HSE06@PBE run on ordered WS₁.₅Se₀.₅ (Pm, No. 6), 2D sheet, 2 monolayers finished: calculated smallest valence-to-conduction band gap at the same k-point = 2.024 eV
PBE0 run on Cu₂WP₂Cl₂ (Fmm2, No. 42) finished: calculated smallest valence-to-conduction band gap at the same k-point = 2.317 eV
HSE06 hybrid DFT run on BP (P6₃/mmc, No. 194), 2D sheet, 1-layer finished: calculated smallest valence-to-conduction band gap at the same k-point = 1.360 eV [expt.: BP (F-43m): smallest direct gap 4.25 eV (film, photo- and electroreflectance)]
HSE06@PBE run on Na3AlGeSe (Ima2), (010) surface, 20.6 Å film finished: calculated smallest valence-to-conduction band gap at the same k-point = 1.194 eV
SCAN run on GaAl4P5 (R3m), (11-20) surface, 7.8 Å film finished: calculated smallest valence-to-conduction band gap at the same k-point = 1.864 eV
r2SCAN meta-GGA run on ordered GeS₀.₂Te₀.₈ (Cm, No. 8), (0 1 0) surface plane, 4.1 Å thick layer (remark: doubtful) finished: calculated smallest valence-to-conduction band gap at the same k-point = 0.699 eV
PBE+D3(BJ) run on TeSeO₆ (C2, No. 5) finished: calculated smallest valence-to-conduction band gap at the same k-point = 2.215 eV
DFT (PBE) run on anatase HfO₂ (I4₁/amd, No. 141), (1 0 0) surface plane, 7.9 Å thick layer finished: calculated smallest valence-to-conduction band gap at the same k-point = 4.783 eV [expt.: bulk HfO2 (phase not stated): smallest direct gap 5.9 eV]